{"compound": "AlB2-type CrB2", "space_group": "P6/mmm", "method": "vdW-DF2", "density of states N(E) averaged over approximately E_F ± 0.2 eV [states/eV per atom]": 0.658, "average band velocity magnitude at E_F [10⁵ m/s]": 2.995, "DOS spin polarization near E_F [%]": 51.52, "largest atomic spin magnetic moment [μB]": 1.667, "lab value": "ordered moment 0.5 μB (for Cr, in a cycloidal order, by neutron scattering, on a very thin sample)"}
{"compound": "orthorhombic Ba4SbBr5", "space_group": "Immm", "method": "LDA", "remark": "doubtful: it includes the strain energy of another functional's geometry", "E_f [eV/atom]": -2.14}